DFT results

lead germanate (P3, No. 143)
functional: r2SCAN+rVV10
V/N: 16.7 Å³ per atom
experiment: volume = 16.76 Å³/atom (diffraction)

mercuric sulfate (Pmn21, No. 31)
functional: HSE06+D3
V/N: 12.6 Å³ per atom
experiment: volume = 12.59 Å³/atom (diffraction)